formula	space group	measured	method	calculated smallest direct gap [eV]
Cd2BaP2	P-3m1	band gap = 1.46 eV (powder, photoluminescence)	HSE06 hybrid DFT	1.404